First-principles data

Task: estimate the SCAN+rVV10 result for Y2AuZn in Fm-3m.
Answer: volume 22.3 Å³/atom

Task: estimate the PET-OMat-S (machine-learned potential) result for Cs₃Rb₂CuSbAs in R3m, rhombohedral.
Answer: volume 41.1 Å³/atom

Task: estimate the EAM (force field) result for Fe₈Co₃Pt₂Ni₃ in Amm2, orthorhombic (biaxial ε_∥ = +1.6%, (100) plane).
Answer: volume 11.8 Å³/atom

Task: estimate the MACE-MPA-0 (machine-learned potential) result for PdAgZnAl in F4̄3m, cubic.
Answer: volume 15.3 Å³/atom

Q: What does rev-vdW-DF2 give for ZrS2 in P-6m2?
A: The volume is 22.9 Å³/atom.

Q: What does rVV10 give for C₂H₈CdN₂O₄Te₂ in P2₁/c, monoclinic (at a pressure of 8 GPa) (remark: doubtful: the cell isn't fully relaxed)?
A: The volume is 10.9 Å³/atom.

Task: estimate the rVV10 result for MnNb₂S₄Se₂ in P3m1, trigonal (ferromagnetic configuration).
Answer: volume 20.7 Å³/atom

As measured, unstrained BaNiO3 (P63/mmc) has a volume of 13.20 Å³/atom (diffraction).
Q: What does r2SCAN meta-GGA give for hexagonal perovskite barium nickel trioxide (biaxial ε_∥ = +1%, (0001) plane)?
A: The volume is 13.4 Å³/atom.

Q: What does r2SCAN meta-GGA give for Mo₂Si in P3̄1m, trigonal (biaxial ε_∥ = -1.5%, (0001) plane)?
A: The volume is 17.4 Å³/atom.

Experimentally, TiPd (Pm-3m) at ambient pressure has a volume of 16.08 Å³/atom (diffraction).
Task: estimate the r2SCAN-L result for B2 TiPd in Pm3̄m, cubic (at a pressure of 2.5 GPa).
Answer: volume 15.6 Å³/atom

In experiments on Nb2O5 (C2/c), the volume is 11.91 Å³/atom (diffraction).
Task: estimate the r2SCAN+D3(BJ) result for diniobium pentoxide in P1̄, triclinic (remark: doubtful: a label or description may not fit the structure that was computed).
Answer: volume 13.0 Å³/atom

Task: estimate the LAK result for VCoFe in P4/nmm, tetragonal (remark: doubtful).
Answer: volume 12.9 Å³/atom

Task: estimate the DFT (PBEsol) result for Ag2AlGaTe4 in Pc.
Answer: volume 29.8 Å³/atom

Experimentally, HgS (F-43m) has a volume of 25.05 Å³/atom (diffraction).
Task: estimate the PET-OMat-S (machine-learned potential) result for mercury(II) sulfide in I4̄m2, tetragonal.
Answer: volume 27.0 Å³/atom

Task: estimate the HSE06 hybrid DFT result for lacunar spinel Ti₄GaS₈.
Answer: volume 18.7 Å³/atom

As measured, C28H24N2O4S4 (P-1) at ambient pressure has a volume of 10.78 Å³/atom (296 K, diffraction).
Q: What does SevenNet-l3i5+D3(BJ) (machine-learned potential) give for C₂₈H₂₄N₂O₄S₄ in P1̄, triclinic (at a pressure of 1 GPa)?
A: The volume is 9.4 Å³/atom.

Q: What does r2SCAN meta-GGA give for Ta4Nb3 in P6/mmm?
A: The volume is 18.4 Å³/atom.

Task: estimate the DFT (PBEsol) result for Rh₄NiSi₂ in R3̄m, rhombohedral.
Answer: volume 13.1 Å³/atom

Q: What does PET-OMat-S (machine-learned potential) give for Ga2AlN3 in P3m1 (-2% biaxial strain in the (0001) plane)?
A: The volume is 11.0 Å³/atom.

In experiments on CH4N2O (P-421m), the volume is 9.11 Å³/atom (293 K, diffraction).
Task: estimate the HSE06+D3 result for urea (CH4N2O) in P-421m.
Answer: volume 8.9 Å³/atom

Q: What does MACE-MPA-0+D3(BJ) (machine-learned potential) give for Ga4Se3S in P63mc (+1.2% uniaxial strain along [1-100])?
A: The volume is 24.2 Å³/atom.

Task: estimate the rev-vdW-DF2 result for AuAsS in Pca2₁, orthorhombic (biaxial ε_∥ = +1.5%, (001) plane).
Answer: volume 22.4 Å³/atom

Task: estimate the MACE-MPA-0+D3(BJ) (machine-learned potential) result for CuV2O6 in P-1 (+2% uniaxial strain along [001]).
Answer: volume 12.5 Å³/atom

Q: What does r2SCAN meta-GGA give for Rb₂LaLuTe₄ in P2/m, monoclinic?
A: The volume is 38.9 Å³/atom.

Q: What does MS0 give for CuMo₈ in I4/mmm, tetragonal (under uniaxial strain of +0.5% in the [110] direction)?
A: The volume is 15.2 Å³/atom.

Q: What does BEEF-vdW give for ordered Ag₂Te₀.₅Se₂.₅ in I4/m, tetragonal?
A: The volume is 23.2 Å³/atom.

Task: estimate the PET-OMAD-S (machine-learned potential) result for Ca2MgTe3 in Immm.
Answer: volume 29.3 Å³/atom

Task: estimate the MACE-MPA-0 (machine-learned potential) result for Zr2InC MAX phase in P63/mmc.
Answer: volume 18.4 Å³/atom

Q: What does SevenNet-0 (machine-learned potential) give for Ti₅C₂N₃ in Immm, orthorhombic (biaxial ε_∥ = +3%, (001) plane)?
A: The volume is 10.2 Å³/atom.

Task: estimate the r2SCAN meta-GGA result for HfNb3Co8Al4 in Pm-3m.
Answer: volume 13.2 Å³/atom

Q: What does r2SCAN meta-GGA give for ReGe in P213?
A: The volume is 14.7 Å³/atom.

Q: What does MACE-MPA-0 (machine-learned potential) give for La₄PdAuSn₈ in Cm, monoclinic?
A: The volume is 27.8 Å³/atom.